HZO (HfZrO4) [No. 166], at a pressure of 6 GPa; DFT-r2SCAN; directional harmonic mean hole mass ⟨1/mh*⟩⁻¹ 0.706 m_e
GdGa2AlO6 [No. 146], under uniaxial strain of -0.75% in the [0001] direction; DFT-PBEsol; largest on-site spin moment 6.780 μB; strain energy 0.486 meV/atom; σ (uniaxial, tension positive) -1.683 GPa
Al4P2AsSb [No. 6]; DFT-PBE; directional harmonic mean hole mass ⟨1/mh*⟩⁻¹ 0.249 m_e; isotropic shear modulus μ (Hill approximation) 39.30 GPa; Hill Young's modulus EH 98.73 GPa; Voigt-Reuss-Hill Poisson ratio ν_VRH 0.256; Vickers hardness HV from an empirical formula 5.934 GPa
TaVC [No. 164]; DFT-r2SCAN; crystallographic density Dx 10.88 g/cc; mean nearest-neighbour (NN) spacing 2.113 angstrom; a 3.022 angstrom; unit-cell parameter c 9.416 angstrom; V-site bond length averaged over the 3 nearest neighbours 2.059 angstrom
Fe3NiN [Pm-3m]; revTPSS; mean atomic volume 10.5 Å3/atom
BAlSb2 [No. 160], (0001) biaxial strain, ε = -0.5%; DFT-PBE; (0001) out-of-plane strain 0.198 %
Ge2Bi2Te5 [No. 160], under uniaxial strain of -1.5% in the [1-100] direction, other dimensions fixed; rev-vdW-DF2; mean nearest-neighbour (NN) spacing 2.973 angstrom; minimum first-shell distance around Bi 3.042 angstrom; longest Bi–X distance (X = first-shell neighbor) 3.283 angstrom
KCdCO3F [No. 187]; DFT (LDA); mean atomic volume 13.3 Å3/atom [experimental value: volume 14.44 Å³/atom (293 K, diffraction)]
SrCd2F6 [No. 164]; DFT-PBEsol (remark: without LO-TO splitting); ω_max(Γ) 364 cm-1
cristobalite-type BAsO4 [I-4], +1% uniaxial strain along [110]; PBE0@PBE; computed Eg 7.08 eV
GaAl2N3 [P63mc]; PET-MAD-S 1.6 (machine-learned potential); energy per atom referenced to the P3m1-ordered phase with 33% unlike pairs 0.113 meV/atom
CeZn5 [P6/mmm]; DFT-PBE; net magnetization 0.19 Bohr magnetons per atom
HfZrSiTa [No. 6]; rVV10; near-Fermi-level density of states (DOS, window half-width ≈ 0.2 eV) 0.911 states/eV per atom
YAl2N3 [No. 71]; MACE-MPA-0 (machine-learned potential); mean atomic volume 10.8 Å3/atom
MoReS2Se2 [P-6m2]; DFT-r2SCAN (remark: doubtful: it includes the strain energy of another functional's geometry); E_f -0.54 eV per atom
Na2Ca6BiSbO12 [No. 148]; DFT-PBE; CBM effective mass 0.58 m_e